Computed values

Al5 Ni3 Zr2 [Cmc21] by DFT (r2SCAN) → shear modulus μ 73 GPa, Young's modulus E 186 GPa
Ba3Mo2O8 [C2/c] by DFT (r2SCAN) → magnetic moment per atom 0.00 μB/atom
orthorhombic Gd2TiO5 by r2SCAN+rVV10 → elongation of the Wulff shape 1.172, Wulff shape flatness 1.11, fractional area of the dominant set of symmetry-equivalent faces on the Wulff polyhedron 48 %, weighted surface energy γ̄ (Wulff shape) 1.19 J m⁻², energy of formation of a 5 nm nanocrystal -3.578 eV/atom, Wulff shape sphericity Ψ 0.89
Mg2Ag5Al [P4/mmm] by DFT (LDA) → enthalpy of formation -0.21 eV/atom
perovskite SmVO3(121) surface by r2SCAN+U (remark: with the H2O split) → energy change upon H2O adsorption on a metal or metalloid ion -1.82 eV, adsorption energy difference (CO minus H2O) at a metal or metalloid cation site 0.92 eV
double perovskite Ba2YSbO6, ion: Cu, by: interstitial, directions: 1 by a search for hops corrected in HSE06 (with a learned potential, which alone relaxed some or all structures) → HSE06 migration barrier of interstitial Cu along the lowest-energy path 1.337 eV
Al2 Co1 Mn1 [P4/mmm] by DFT (r2SCAN) → shear modulus μ 100 GPa, Young's modulus E 235 GPa
RuSb16Si16Te47 [P1] by r2SCAN+rVV10 → volume per atom 31.4 Å3/atom
Pd6S [P-31c] by DFT (r2SCAN) → E_ads(H) from r2SCAN -0.78 eV, r²SCAN adsorption energy difference ΔE_H − ΔE_CO 1.47 eV
Ni25 Si9 [P-3] by DFT (LDA) → magnetic moment per atom 0.00 μB/atom
chalcopyrite magnesium silicon phosphide, bands: hse06, direction: fastest, kelvin: 300, field: 100, length: 50 by ensemble Monte Carlo (on r2SCAN's valleys corrected by HSE06) → maximum electron drift velocity 1.45 10⁷ cm/s, E-field to attain 90% of max. electron velocity 58 kV/cm, electron drift velocity reduction from E_peak to 2E_peak 16 %, electron v_d (100 kV/cm) 1.42 10⁷ cm/s, average electron energy at 100 kV/cm 0.340 eV, transient electron drift velocity averaged over the initial 50 nm at 100 kV/cm 1.62 10⁷ cm/s
FeV2O6 [C2/c] by r2SCAN+U → calculated smallest direct band-gap energy E_g,dir 1.36 eV
ZrNbSb [Pnma] by DFT (r2SCAN) → volume per atom 21.0 Å3/atom
Sb1 Te3 Th4(104) surface [P4/mmm] by DFT (r2SCAN) (remark: on (104), next to Th) → dissociation barrier of adsorbed NH3 (r2SCAN) 0.65 eV, adsorption energy ΔE_ads of NH3 dissociated into neighboring fragments, calculated with r2SCAN -2.70 eV, NH3 dissociation TS energy (r2SCAN) -0.389 eV
monoclinic wolframite-type copper tungstate [P2/c] by DFT (r2SCAN) → max. atomic moment 0.68 μ_B, magnetic polarization J 0.00 T, energy of the lowest non-ferromagnetic order relative to the ferromagnetic state -15 meV per magnetic atom; vs experiment: CuWO4 (P-1): ordered moment 0.67 μB (for Cu)
Hf2 Nb1 Tl1 [P4/mmm] by DFT (r2SCAN) → elongation of the Wulff shape 1, Wulff shape flatness 1.189, fractional area of the dominant set of symmetry-equivalent faces on the Wulff polyhedron 28 %, weighted surface energy γ̄ (Wulff shape) 1.73 J m⁻², energy of formation of a 5 nm nanocrystal 0.241 eV/atom, Wulff shape sphericity Ψ 0.94
VSi23O48 [C2] by DFT (r2SCAN) (remark: the magnetic order is undecided) → max. atomic moment 0.73 μ_B, magnetic polarization J 0.01 T, energy of the lowest non-ferromagnetic order relative to the ferromagnetic state 0.0 meV per magnetic atom
RhSbS [P213] by r2SCAN+rVV10 → volume per atom 18.4 Å3/atom
Ag1 Ca1 Pb1 [P-6m2] by DFT (r2SCAN) → calculated energy band gap 0.00 eV
Ge1 Lu2 O5 [C2/c] by an estimate of Ce³⁺'s light (r2SCAN+U ΔSCF and a learned potential's force constants, scaled to measurement) → predicted energy of the 5d–4f luminescence of Ce³⁺ 2.90 eV
B1 Ga1 Ni2 O5 [Pbam] by r2SCAN+U → max. atomic moment 1.70 μ_B, magnetic polarization J 0.00 T, energy of the lowest non-ferromagnetic order relative to the ferromagnetic state -5 meV per magnetic atom
Ti3MoGa2 [P-3m1], (11-20) surface by DFT (r2SCAN) → E_vac − E_F 4.53 eV
S1 Sb2 Sc3 [Immm] by DFT (r2SCAN) → enthalpy of formation -1.39 eV/atom
Li5 O5 Sb1 [C2/m] by hybrid DFT (HSE06) → magnetic moment per atom 0.00 μB/atom